When the rock salt strontium telluride(110) surface (film thickness 18.7 Å) is calculated with DFT-PBEsol, the mean nearest-neighbour distance is 3.256 Å, the separation of the film's two opposite outermost atomic planes is 16.51 Å and the shortest nearest-neighbor distance is 3.184 Å.
When the (100) surface of Ni2Cu3 (space group C2/m) (3.6 Å film) is calculated with DFT-PBEsol, the density of states within about 0.2 eV of the Fermi energy is 1.125 states/eV per atom, the DOS spin polarization near E_F is -59.25 % and the maximum local spin moment is 0.480 μB.
We ran DFT (r2SCAN) on the AlMnY(100) surface (space group P4/nmm) (film thickness 10.5 Å) (remark: doubtful: it includes the strain energy of another functional's geometry) and found that its surface formation energy is 1.41 J m⁻².
When BiSbSeTe2 (space group P1) is calculated with DFT-PBEsol, the a is 4.243 Å, the cell length b is 7.342 Å and the lattice parameter c is 10.20 Å.
When a neutral Cu interstitial in NaLaOSe (space group R3m) (28-atom cell, from the pure elements) is calculated with DFT-PBE, the formation energy E_f is 2.22 eV.
We ran MACE-MPA-0 (machine-learned potential) on RbCsO (space group F-43m) and found that its V/N is 29.2 Å^3/atom.
We ran DFT-PBE on the Mo3W(0001) surface (space group R-3m) (film thickness 3.7 Å) and found that its mean nearest-neighbour distance is 2.466 Å, its separation of the film's two opposite outermost atomic planes is 2.404 Å and its shortest nearest-neighbor distance is 2.304 Å.
When chalcopyrite lithium indium telluride (space group I-42d) is calculated with PBEsol0, the calculated largest spacing between adjacent energy levels near the Fermi level is 2.896 eV and the calculated highest occupied to lowest unoccupied eigenvalue gap is 2.896 eV. In the lab, LiInTe2 (I-42d) shows a band gap of 1.5 eV (tetragonal, direct).
When the NbTa2N3(10-10) surface (space group P-62m) (film thickness 13.5 Å) is calculated with DFT-PBE, the density of states within about 0.2 eV of the Fermi energy is 0.389 states/eV per atom.
When ScAuO2 (space group R-3m) is calculated with DFT-PBEsol, the calculated largest spacing between adjacent energy levels near the Fermi level is 1.819 eV and the calculated highest occupied to lowest unoccupied eigenvalue gap is 1.819 eV.
We ran WC on the point defect Br_S (site 2 of 2) in alpha-sodium disulfide (Br doping level: 16.7%) (remark: doubtful) and found that its M_tot per cell is 0.200 μB and its maximum local spin moment is 0.113 μB.
We ran DFT-PBE on V3NbTa2N6 (space group P-6) and found that its density of states within about 0.4 eV of the Fermi energy is 0.234 states/eV per atom.
We ran PBE+D3 on SnZnBr6 (space group R3) and found that its incompressibility is 18 GPa.
When a 2D sheet of Bi2Br2ClI3 is calculated with DFT (LDA) (remark: doubtful), the VBM depth below vacuum is 6.99 eV.
When Ni2PClBr2 (space group Pmm2) is calculated with PBE+D3(BJ), the total magnetic moment per atom is 0.21 Bohr magnetons per atom.
When the silicon-XII(10-10) surface (d_slab = 8.9 Å, hydrogen termination) is calculated with DFT-PBE, the electron affinity is 3.91 eV.
When Nb3HfC2N2 (space group P-6m2) is calculated with DFT-PBE, the a is 3.090 Å and the lattice parameter c is 10.88 Å.
We ran WC on Co3Ge2S2 (space group R-3m) and found that its V/N is 13.4 Å^3/atom.
When the point defect As_Ge (site 2 of 5) in SnGe7 (space group Amm2) (As doping level: 7.14%) is calculated with DFT (r2SCAN), the density of states within about 0.4 eV of the Fermi energy is 0.151 states/eV per atom.
When the (100) surface of Ba2CdAs2 (space group Cmc21) (9.1 Å film) is calculated with HSE06@PBE, the electron affinity is 2.69 eV.
When Rb2BrI (space group P4/mmm) is calculated with HSE06@PBE, the calculated bandgap is 4.99 eV.
When a 2D sheet of Bi2OS2 (space group P4/nmm) (2 ML) is calculated with DFT (r2SCAN), the reciprocal of the direction-averaged inverse hole effective mass is 0.102 m₀.
When MnP-type platinum silicide is calculated with LAK, the density of states within about 0.4 eV of the Fermi energy is 0.235 states/eV per atom.
When cubic diamond (carbon) is calculated with RPBE+D3, the calculated lowest direct band-gap energy E_dir is 5.585 eV. Experiment gives it a smallest direct gap of 7.3 eV (ultraviolet reflectance with Kramers-Kronig analysis).